First-principles data

Within DFT-r2SCAN, gold tin bismuth antimonide (Au3Sn6BiSb2) (C2/m) is found to have a density of 9.299 g/cm3, a mean NN distance of 2.888 Å, a lattice parameter a of 7.362 Å, a b-axis lattice constant of 12.68 Å, a length of lattice vector c of 7.146 Å and a β (conventional cell) of 110.0 °.
the Ag-Cu-In compound Ag2CuIn (P4/mmm) was studied in DFT-PBEsol, where its K0 equals 112 GPa.
ruthenium gallium germanide (RuGaGe) (F-43m) was studied in SCAN, where its volume equals 16.3 Å3/atom.
GaAl2InBAs5 (Cm) was studied in DFT-HSE06, where its theoretical minimum direct band gap equals 1.296 eV.
Within DFT-HSE06, SnMg2S3O (Cm) (under +3.6% shear between [001] and [010]) is found to have a theoretical electronic band gap of 1.33 eV.
Within DFT-PBEsol, Hf2AgCu (P4/mmm) is found to have a formation enthalpy of -0.03 eV atom⁻¹.
Within HSEsol, ZnTa4GeC2 (P-6m2) (in the V4ZnGeC2 lattice) is found to have a theoretical electronic band gap of 0.00 eV.
hafnium titanium silicide (HfTiSi) (I4/mmm) was studied in DFT-PBEsol (remark: without LO-TO splitting), where its top zone-centre optical mode equals 354 cm-1.
Within DFT-r2SCAN, ordered NiAl0.5Ga0.5 (P4/mmm) (in the Pd2AlGa lattice) is found to have a minimum optical phonon frequency ω_min at the Γ point (imaginary modes negative) of 73.45 cm-1.
wolframite-type gallium tantalate ((001) plane strained biaxially by -1.2%) was studied in evGW@r²SCAN, where its theoretical minimum direct band gap equals 6.196 eV.
Mg6SeTe5 (R3) ((10-10) plane strained biaxially by +1%) was studied in DFT-HSE06, where its theoretical electronic band gap equals 3.05 eV.
Within DFT-PBEsol, In3CuSb2Te2 (P-4m2) (remark: without LO-TO splitting) is found to have a top zone-centre optical mode of 182 cm-1.
In3PAsSb (C2221) was studied in DFT-PBEsol, where its G_Hill equals 25.45 GPa, its Hill Young's modulus EH equals 65.88 GPa, its Hill-averaged Poisson ratio equals 0.294, its Vickers hardness predicted by an empirical model equals 3.843 GPa, its vL (polycrystal) equals 4.008 km/s and its isotropic aggregate VS equals 2.164 km/s.
Within DFT-r2SCAN, K3VO4 (I-42m) (-2% biaxial strain in the (001) plane) (remark: without LO-TO splitting) is found to have a top zone-centre optical mode of 833 cm-1.
scandium nickel rhodium silicide (ScNiRhSi2) (I-4m2) was studied in SevenNet-l3i5 (machine-learned potential), where its minimum optical phonon frequency ω_min at the Γ point (imaginary modes negative) equals 130.0 cm-1.
Nb2GaC MAX phase (P63/mmc) (+2.4% biaxial strain in the (11-20) plane) was studied in OFR2, where its electronic DOS in a window of about ±0.2 eV centered on the Fermi energy equals 0.459 states/eV per atom, its strain energy per atom equals 16.44 meV atom⁻¹ and its average in-plane stress (σxx + σyy)/2 (tensile > 0) equals 7.976 GPa.
Within evGW0@r²SCAN, the Li-Ti-Rh-Pb compound LiTiRhPb (F-43m) is found to have a theoretical electronic band gap of 1.46 eV.
Within PET-OMAD-S+D3(BJ) (machine-learned potential), CNH6F (R3m) (+1.5% biaxial strain in the (0001) plane) is found to have a minimum optical phonon frequency ω_min at the Γ point (imaginary modes negative) of 131.3 cm-1.
Within DFT-PBEsol, titanium silver fluoride (TiAgF6) (P-1) ((001) plane strained biaxially by +1%) is found to have a highest spin moment of any atom of 0.593 Bohr magnetons, a strain energy per atom of 0.135 meV atom⁻¹ and an average in-plane stress (σxx + σyy)/2 (tensile > 0) of 0.141 GPa.
H3F2 (P1) (under 6 GPa) was studied in DFT (LDA) (remark: without LO-TO splitting), where its top zone-centre optical mode equals 4105 cm-1.
Within DD-RSH-CAM, GaCuC4N4 (P-43m) (-0.75% axial strain in the [111] direction) (remark: doubtful: differences from other cells or methods may come from unequal k-meshes, smearings or other settings) is found to have a theoretical electronic band gap of 7.35 eV.
zirconium diselenide (R-3m) ((0001) plane strained biaxially by -1.5%) was studied in HSEsol, where its theoretical minimum direct band gap equals 1.733 eV. When unstrained ZrSe2 (P-3m1) is measured, the smallest direct gap is 1.61 eV.
silver thallium indium iodide (Ag2TlInI4) (P2/m) was studied in DFT-PBEsol, where its Debye temperature from elastic constants equals 113.7 K.
Within r²SCAN+rVV10, scandium copper silver selenide (Sc2CuAgSe4) (Cm) (remark: doubtful) is found to have a me* of 0.82 m_0.
KTlCu2Br2Cl2 (C2) was studied in DFT-PBEsol, where its me* equals 2.85 m_0.
Cu2ScLaO2Te2 (P4mm) was studied in DFT-PBEsol (remark: without LO-TO splitting), where its top zone-centre optical mode equals 449 cm-1.
Within optB88-vdW, calcium magnesium arsenide (CaMg5As4) (P-3m1) ((10-10) plane strained biaxially by -4.5%) is found to have a strain energy per atom of 30.24 meV atom⁻¹ and an average in-plane stress (σxx + σyy)/2 (tensile > 0) of -5.120 GPa.
Sn2Be2PAs3 (C2) was studied in DFT-PBEsol (remark: without LO-TO splitting), where its top zone-centre optical mode equals 565 cm-1.
barium strontium molybdenum oxide (BaSrMo2O8) (Pm) ((100) plane strained biaxially by -1.6%) was studied in DFT-r2SCAN, where its minimum optical phonon frequency ω_min at the Γ point (imaginary modes negative) equals 45.61 cm-1.
Within DFT-PBEsol, Mg3Ca (Pm-3m) (on the lattice of Mg3Y) (remark: doubtful) is found to have a Fermi-surface average of vF of 7.049 10⁵ m/s.
Within MACE-MPA-0 (machine-learned potential), the Hf-Ta-In compound HfTa3In8 (I4/mmm) is found to have an isotropic aggregate VS of 1.722 km/s and a Debye temperature from elastic constants of 206.2 K.
Within DFT-PBEsol, NaBeAs (P63/mmc) is found to have a maximum zone-centre vibrational frequency of the computational cell of 607.8 cm-1.